Computed values

| crystal | space group | system | functional | remark | result | experiment |
|---|---|---|---|---|---|---|
| Bi3Sc4S | #65 | - | DFT (PBEsol) | - | near-Fermi-level density of states (DOS, window half-width ≈ 0.2 eV) 0.449 states/eV per atom; modulus of rigidity (Hill average) 37.88 GPa; Young's modulus (Voigt–Reuss–Hill average) 96.56 GPa; Poisson's ratio (Voigt–Reuss–Hill average) 0.275; polycrystalline longitudinal sound velocity 4.085 km/s; shear sound speed (polycrystalline) 2.277 km/s | - |
| NiFe2B2 | #127 | - | DFT (r2SCAN) | doubtful | atomic volume 9 Å^3/atom | - |
| Rb2TiWN4 | I-4 | +2% biaxial strain in the (001) plane | DFT (LDA) | - | calculated Eg^dir 1.701 eV | - |
| VMo3S7Se | P3m1 | - | SOGGA | doubtful: it includes the strain energy of another functional's geometry | formation energy from the elements -0.9 eV per atom | - |
| Ga2In5P5As2 | #44 | - | BEEF-vdW | - | calculated bandgap energy 0.4 eV | - |
| vacancy-ordered double perovskite cesium hexabromotellurate | - | - | DFT (PBEsol) | - | incompressibility 12 GPa | bulk modulus 14 GPa (powder, synchrotron X-ray diffraction to 10.3 GPa in neon) |
| Pt4S | #114 | - | rev-vdW-DF2 | - | near-Fermi-level density of states (DOS, window half-width ≈ 0.4 eV) 0.641 states/eV per atom | - |
| Pd12V2AlTi | #139 | - | DFT (r2SCAN) | - | net spin moment 0.2 μ_B/atom | - |